Computed values

With HSE06, we obtain for SrY2O4 (Pnma) a calculated minimum direct band gap of 5.31 eV and a calculated band gap with SOC of 5.31 eV. Measurements on it find a band gap of 6.1 eV (vacuum-ultraviolet reflectance).
Calculations on CaTiB<sub>2</sub>O<sub>6</sub> (#148) with HSE06 yield a calculated minimum direct band gap of 4.97 eV, a mass density of 3.26 g/cm3 and a signed distance to the hull of all other phases (positive above) of 16 meV atom⁻¹.
With HSEsol, we obtain for MgCa<sub>3</sub>Te<sub>4</sub> (#65) a calculated minimum direct band gap of 2.29 eV, a mass density of 4.53 g/cm3 and a signed distance to the hull of all other phases (positive above) of 27 meV atom⁻¹.
With r²SCAN, we obtain for Y<sub>2</sub>CaTe<sub>4</sub> (#62) a calculated minimum direct band gap of 0.98 eV.
Calculations on RuCa<sub>3</sub>LiO<sub>6</sub> (#167) with HSE06 yield a calculated minimum direct band gap of 2.85 eV.
Calculations on Sr2Pb3O8 (P63mc) with HSE06 yield a calculated minimum direct band gap of 2.25 eV.
With HSEsol, we obtain for ZnLa<sub>2</sub>O<sub>4</sub> (#64) a calculated minimum direct band gap of 3.16 eV, a calculated band gap with SOC of 3.16 eV, a mass density of 7.10 g/cm3 and a signed distance to the hull of all other phases (positive above) of 62 meV atom⁻¹.
With HSE06, we obtain for dolomite-type MgSnB<sub>2</sub>O<sub>6</sub> a calculated minimum direct band gap of 5.93 eV.
With HSE06+D3, we obtain for Pb<sub>2</sub>CaO<sub>3</sub> (#62) a calculated minimum direct band gap of 2.54 eV, a calculated band gap with SOC of 2.45 eV, a mass density of 7.65 g/cm3 and a signed distance to the hull of all other phases (positive above) of 62 meV atom⁻¹.
With HSE06, we obtain for SnHgS (#11) a calculated minimum direct band gap of 1.20 eV, a mass density of 6.38 g/cm3 and a signed distance to the hull of all other phases (positive above) of 51 meV atom⁻¹.
With HSE06, we obtain for LaEuAlO4 (I4mm) a calculated minimum direct band gap of 1.12 eV.
Calculations on NaCu3Se2 (C2/m) with HSE06 yield a calculated minimum direct band gap of 0.90 eV, a mass density of 5.48 g/cm3 and a signed distance to the hull of all other phases (positive above) of -11 meV atom⁻¹.
With HSE06, we obtain for half-Heusler BiNiDy (remark: 4f levels left out) a calculated minimum direct band gap of 1.17 eV.
Calculations on CuAg<sub>2</sub>PTe<sub>4</sub> (#82) with HSEsol yield a calculated minimum direct band gap of 0.67 eV, a calculated band gap with SOC of 0.45 eV, a mass density of 6.14 g/cm3 and a signed distance to the hull of all other phases (positive above) of 56 meV atom⁻¹.
Calculations on zircon-type hafnium orthosilicate with HSE06 yield a calculated minimum direct band gap of 7.61 eV, a calculated band gap with SOC of 7.24 eV, a mass density of 6.94 g/cm3 and a signed distance to the hull of all other phases (positive above) of -22 meV atom⁻¹. When it is measured, the density is 6.97 g/cm³ (hafnon (zircon type)). When HfSiO4 (amorphous) is measured, the band gap is 6.0 eV.
Calculations on Be<sub>3</sub>BaO<sub>4</sub> (#190) with HSE06 yield a calculated minimum direct band gap of 6.00 eV, a calculated band gap with SOC of 5.89 eV, a mass density of 4.42 g/cm3 and a signed distance to the hull of all other phases (positive above) of 9 meV atom⁻¹.